compound  space group  method  bulk modulus K [GPa]  observed
Er₂Cu₂Pb  P4/mbm, #127  r2SCAN meta-GGA  80  -
SrCu4Ag  Cmmm  r2SCAN meta-GGA  87  -
BeCN₂  I4̄m2, #119  r2SCAN meta-GGA  126  -
Ga2TeS2  I41md  r2SCAN meta-GGA  30  -
BaTaS3  P63/mmc  r2SCAN meta-GGA  54  -
τ-boride Co₂₀Al₃B₆  -  r2SCAN meta-GGA  219  -
Fe3CrV4O16  P2/m  r2SCAN+U  103  -
zinc-blende InSb  F4̄3m, #216  r2SCAN meta-GGA  43  bulk modulus = 47 GPa (zincblende)
AgCuCdSiTe₄  I4̄, #82  r2SCAN meta-GGA  49  -
Rh₃Cu₂Sb  P3̄m1, #164  r2SCAN meta-GGA  201  -
Y4ZrN5  I4/m  r2SCAN meta-GGA  187  -
zinc-blende BeTe  -  r2SCAN+rVV10  61  bulk modulus = 66.8 GPa (zinc blende (B3), powder, 300 K)
Sr₂Pd  C2/m, #12  r2SCAN+rVV10  23  -
Ca₃ZnO₄  P4/mmm, #123  r2SCAN+rVV10  127  -
CsCu₂TaSe₄  Ama2, #40  r2SCAN meta-GGA  21  -
Ca₄OsN₄  P1̄, #2  r2SCAN meta-GGA  99  -
MgC₂O₄  P2₁/c, #14  r2SCAN meta-GGA  60  -
Y₂Tl₃  P4/m, #83  r2SCAN meta-GGA  56  -
Hg₂CdSeS₂  Imm2, #44  r2SCAN+rVV10  59  -
Cu7Ag  P4/mmm  r2SCAN meta-GGA  152  -
full-Heusler Co₂MnGa  -  r2SCAN meta-GGA  192  -
Y₈As₃S₄  C2/m, #12  r2SCAN meta-GGA  84  -
Sr₅Si₇  P2₁/m, #11  r2SCAN+rVV10  48  -
Ba₃Au₈  C2/m, #12  r2SCAN meta-GGA  54  -
As2Te2S  R-3m  r2SCAN+D4  35  -
Sc3ZrO  P4/mmm  r2SCAN meta-GGA  85  -
Li₁₁FeW₇O₂₈  Cm, #8  r2SCAN+U  66  -
CuPO₃F  P1̄, #2  r2SCAN+U  36  -
Sc₂N  Fd3̄m, #227  r2SCAN meta-GGA  112  -
La₃HfPd₁₂  P4/mmm, #123  r2SCAN meta-GGA  131  -
FeCo₃Ge  R3̄m, #166  r2SCAN meta-GGA  204  -
GeAsS  P1̄, #2  r2SCAN+rVV10  24  -